Simulation summary

## VTiO₄ (space group I-4m2), at 16 GPa
PBEsol results
density of states within about 0.2 eV of the Fermi level: 0.413 states/eV per atom
spin polarisation near the Fermi level: 77.60 %
largest spin moment on one atom: 0.578 μB

## CsHf2P2 (space group I4/mmm)
PBE results
density of states within about 0.2 eV of the Fermi level: 0.482 states/eV per atom

## Fe₂Sr₂OS₂F₂ (space group I4/mmm)
PW91 results
density of states within about 0.2 eV of the Fermi level: 0.446 states/eV per atom
spin polarisation near the Fermi level: -15.27 %
largest spin moment on one atom: 2.926 μB
measured: ordered moment 3.3 μB (for Fe, 12 K, neutron powder diffraction)

## hexagonal FeYO₃ (space group P6₃/mmc), ferromagnetic
LDA results
density of states within about 0.2 eV of the Fermi level: 0.624 states/eV per atom
spin polarisation near the Fermi level: 11.04 %
largest spin moment on one atom: 3.272 μB